With PBEsol+SOC, we obtain for Pb4P2IBr [P2/m] (remark: without LO-TO splitting) a top zone-centre optical mode of 235 1/cm.

With DFT-HSE06, we obtain for antiperovskite tetramanganese nitride [Pm-3m] (pressure: 3 GPa) (remark: without LO-TO splitting) a top zone-centre optical mode of 580 1/cm.

With DFT-r2SCAN, we obtain for BaSrHgP2 [Cmc21] (remark: without LO-TO splitting) a top zone-centre optical mode of 252 1/cm.

With MACE-MPA-0 (machine-learned potential), we obtain for ordered ZnS0.5Te0.5 [P3m1] (+3% axial strain along [11-20] at fixed cross-section) (remark: without LO-TO splitting) a top zone-centre optical mode of 278 1/cm.

With DFT-PBEsol, we obtain for SnCd3Te4 [I-42m] (remark: without LO-TO splitting) a top zone-centre optical mode of 145 1/cm.

With MACE-MPA-0 (machine-learned potential), we obtain for Mg3Cd5Se4Te4 [R3m] (remark: without LO-TO splitting) a top zone-centre optical mode of 274 1/cm.

With DFT-PBEsol, we obtain for Al2Ga2PSb3 [Cm] (remark: without LO-TO splitting) a top zone-centre optical mode of 359 1/cm.

Calculations on zinc telluride [P6422] with optB86b-vdW (remark: without LO-TO splitting) yield a top zone-centre optical mode of 194 1/cm. In the lab, ZnTe (zinc blende, F-43m) shows a highest zone-centre phonon of 177 cm⁻¹ (single crystal, 300 K, off-resonance Raman).

With DFT-PBEsol, we obtain for GaAuCoTi [I-4m2] (pressure: 4 GPa) (remark: without LO-TO splitting) a top zone-centre optical mode of 266 1/cm.

With r²SCAN+D3(BJ), we obtain for hexabromodisilane [R-3] (pressure: 3 GPa) (remark: without LO-TO splitting) a top zone-centre optical mode of 582 1/cm.

Calculations on Ni3CrS4 [P-43m] with DFT-HSE06 (remark: without LO-TO splitting) yield a top zone-centre optical mode of 489 1/cm.

Calculations on In5Au [P4/mmm] with PET-OMat-S (machine-learned potential) (remark: without LO-TO splitting) yield a top zone-centre optical mode of 95 1/cm.

Calculations on WC-type zirconium monosulfide [P-6m2] ((10-10) biaxial strain, ε = -1%) with HISS (remark: without LO-TO splitting) yield a top zone-centre optical mode of 352 1/cm.

Calculations on Ti2AlN [P63/mmc] with DFT (LDA) (remark: without LO-TO splitting) yield a top zone-centre optical mode of 634 1/cm.

Calculations on LiAu4 [I4/mmm] with DFT-PBEsol (remark: without LO-TO splitting) yield a top zone-centre optical mode of 387 1/cm.

Calculations on Al2GaAs2Sb [I-4m2] with DFT (LDA) (remark: without LO-TO splitting) yield a top zone-centre optical mode of 371 1/cm.

Calculations on MoW3S2Se6 [P3m1] ((0001) biaxial strain, ε = +0.75%) with r²SCAN+D3(BJ) (remark: without LO-TO splitting) yield a top zone-centre optical mode of 420 1/cm.

Calculations on ordered CdS0.25Se0.75 [Pm] ((001) biaxial strain, ε = -0.8%) with PET-OMat-S (machine-learned potential) (remark: without LO-TO splitting) yield a top zone-centre optical mode of 250 1/cm.

With DFT-PBEsol, we obtain for GaLa3O [P4/mmm] (remark: without LO-TO splitting) a top zone-centre optical mode of 371 1/cm.

With DFT-PBEsol, we obtain for CdGeSe2 [P4/mmm] (remark: without LO-TO splitting) a top zone-centre optical mode of 157 1/cm.

Calculations on P4Te3 [R-3m] with PET-OMAD-S (machine-learned potential) (remark: without LO-TO splitting) yield a top zone-centre optical mode of 307 1/cm.

With DFT-PBEsol, we obtain for Ta2WIr [Fm-3m] (remark: without LO-TO splitting) a top zone-centre optical mode of 185 1/cm.

With DFT-HSE06, we obtain for ZnCuCoZr [F-43m] (remark: without LO-TO splitting) a top zone-centre optical mode of 233 1/cm.

With GFN1-xTB (tight binding), we obtain for 3R-niobium diselenide (+1% biaxial strain in (0001), no Poisson relaxation) (remark: doubtful: it relaxed to a cell whose proportions differ from the given one's by over 8%; without LO-TO splitting) a top zone-centre optical mode of 257 1/cm.

With DFT-PBEsol, we obtain for In2CuLiTe4 [I-42m] (remark: without LO-TO splitting) a top zone-centre optical mode of 349 1/cm.

Calculations on HfFeNiSi2 [I-4m2] (-2.4% uniaxial strain along [001], other dimensions held) with DFT-PBEsol (remark: without LO-TO splitting) yield a top zone-centre optical mode of 560 1/cm.

Calculations on GaInPAs [P3m1] with PET-OMAD-S (machine-learned potential) (remark: without LO-TO splitting) yield a top zone-centre optical mode of 332 1/cm.

Calculations on In4N3P [Pm] with DFT-PBEsol (remark: without LO-TO splitting) yield a top zone-centre optical mode of 534 1/cm.

Calculations on ordered Ge2.5Si0.5N4 [F-43m] with DFT-r2SCAN (remark: without LO-TO splitting) yield a top zone-centre optical mode of 883 1/cm.

Calculations on VF2Cl2 [P2/c] with rVV10 (remark: without LO-TO splitting) yield a top zone-centre optical mode of 582 1/cm.

Calculations on Hg4CdSe2Te3 [Imm2] (+0.5% biaxial strain in the (010) plane) with DFT-r2SCAN (remark: without LO-TO splitting) yield a top zone-centre optical mode of 166 1/cm.

Calculations on CdZnSr2O2Te2 [Cm] with DFT-r2SCAN (remark: without LO-TO splitting) yield a top zone-centre optical mode of 497 1/cm.